{"compound": "MgSc3Fe2", "space_group": "P4/mmm", "system": "(110) surface, 6.6 Å film", "method": "HSE06", "density of states within about 0.2 eV of the Fermi level [states/eV per atom]": 0.369, "spin polarisation near the Fermi level [%]": 33.40, "largest spin moment on one atom [μB]": 2.796}
{"compound": "orthorhombic silver aluminum sulfide (AgAlS2)", "space_group": "Pna21, orthorhombic", "method": "r2SCAN+D4", "calculated band gap [eV]": 2.65, "observed": "AgAlS2 (I-42d): band gap = 3.19 eV (the energy of the direct band-edge exciton, at 300 K, by thermoreflectance spectroscopy, on a single crystal)"}
{"compound": "hexagonal O11SrTa4", "space_group": "P6322, hexagonal", "system": "molybdenum dopant on a tantalum site (Mo_{Ta}) (site 2 of 2), 1 in 8", "method": "HSE06", "substitution energy [eV]": 4.03}
{"compound": "monoclinic HfO10Sc4Ti", "space_group": "Cm, monoclinic", "system": "neutral scandium vacancy (V_{Sc}) (site 3 of 4), 48-atom cell", "method": "r2SCAN+D3(BJ)", "net spin moment of the cell [μB]": 3, "largest spin moment on one atom [μB]": 0.749}
{"compound": "orthorhombic SSe3W2", "space_group": "Pmm2, orthorhombic", "system": "phosphorus dopant on a selenium site (P_{Se}) (site 1 of 3), 1 in 12", "method": "r2SCAN+rVV10", "remark": "doubtful: it includes the strain energy of another functional's geometry", "substitution energy [eV]": 1.33}
{"compound": "tetragonal C4Nb2TaV", "space_group": "P4/mmm, tetragonal", "system": "hafnium dopant on a niobium site (Hf_{Nb}), 1 in 8", "method": "vdW-DF-cx", "remark": "doubtful: it includes the strain energy of another functional's geometry", "substitution energy [eV]": -0.72}
{"compound": "hexagonal Al3Ni2W3", "space_group": "P-62m, hexagonal", "method": "PBEsol", "volume [Å³/atom]": 14.3}
{"compound": "orthorhombic NSc2Zn", "space_group": "Cmcm, orthorhombic", "system": "(001)-oriented surface, 13.3 Å film", "method": "r2SCAN", "mean distance to the nearest neighbour [Å]": 2.299, "distance between the film's outermost nuclei [Å]": 11.16, "shortest distance between two atoms [Å]": 2.160}
{"compound": "cubic HgTl", "space_group": "Pm-3m, cubic", "method": "r2SCAN", "lattice constant a [Å]": 3.830, "density [g/cm³]": 11.97, "mean distance to the nearest neighbour [Å]": 3.317, "shortest distance between two atoms [Å]": 3.317, "observed": "a = 3.715 Å (diffraction)"}
{"compound": "tetragonal MoSi2Zr2", "space_group": "P4/mbm, tetragonal", "method": "r2SCAN", "density of states within about 0.4 eV of the Fermi level [states/eV per atom]": 0.370}
{"compound": "tetragonal Al2Nb3", "space_group": "P4/mbm, tetragonal", "system": "(100)-oriented surface, 10.4 Å film", "method": "r2SCAN+SOC", "density of states within about 0.2 eV of the Fermi level [states/eV per atom]": 0.719}
{"compound": "monoclinic Bi2F8Ni", "space_group": "C2/m, monoclinic", "system": "freestanding sheet, 1 layer", "method": "r2SCAN+rVV10", "remark": "not the ground state", "cleavage energy [J/m2]": 0.38}
{"compound": "tetragonal MgPt2Y", "space_group": "P4/mmm, tetragonal", "system": "(110)-oriented surface, 4.9 Å film", "method": "r2SCAN", "surface energy [J/m2]": 1.10}
{"compound": "Ni5InP", "space_group": "P4/mmm", "system": "Sb substituting for P, 1 in 4", "method": "r2SCAN+SOC", "remark": "doubtful: the average over energy may be far from the value at the Fermi level itself, and can even change the other way", "density of states within about 0.4 eV of the Fermi level [states/eV per atom]": 0.423}
{"compound": "pyrite-type GeN2", "system": "bromine dopant on a germanium site (Br_{Ge}), 1 in 8", "method": "MS2", "net spin moment of the cell [μB]": 1, "largest spin moment on one atom [μB]": 0.234}
{"compound": "antiperovskite Ca3OSn", "system": "tellurium dopant on a tin site (Te_{Sn}), 1 in 7", "method": "r2SCAN", "lattice constant a [Å]": 4.814, "mean distance from the doped site to its 12 nearest neighbours [Å]": 3.469, "change in volume per atom [%]": -0.177}